Ba$_{2}$ZnNAs (P2$_{1}$/m, no. 11) by PBEsol (remark: doubtful) → relative permittivity ε$_{r}$ (electronic contribution, averaged over directions) 9.974, directionally averaged lattice thermal conductivity κ$_{L}$ at 300 K 2.057 W/m-K, direction-averaged lattice contribution to the thermal conductivity at 300 K with every element isotopically pure 2.065 W/m-K, n$_{avg}$ (long-wavelength limit, mean over directions) 3.158
Ca4MgZnO6 (C2/m) by r2SCAN → relative permittivity ε$_{r}$ (electronic contribution, averaged over directions) 3.692, n$_{avg}$ (long-wavelength limit, mean over directions) 1.921
cubic zinc selenide, under uniaxial strain of +3% in the [001] direction by SOGGA (remark: doubtful) → relative permittivity ε$_{r}$ (electronic contribution, averaged over directions) 7.471, n$_{avg}$ (long-wavelength limit, mean over directions) 2.733; vs lab value: unstrained ZnSe (F-43m): electronic permittivity = 5.9, refractive index = 2.41 (at 10600 nm)
Sr2BiSbO6 (R-3), at 4 GPa by EV93 → relative permittivity ε$_{r}$ (electronic contribution, averaged over directions) 4.671, n$_{avg}$ (long-wavelength limit, mean over directions) 2.161, linear birefringence (e-ray index minus o-ray index) -0.091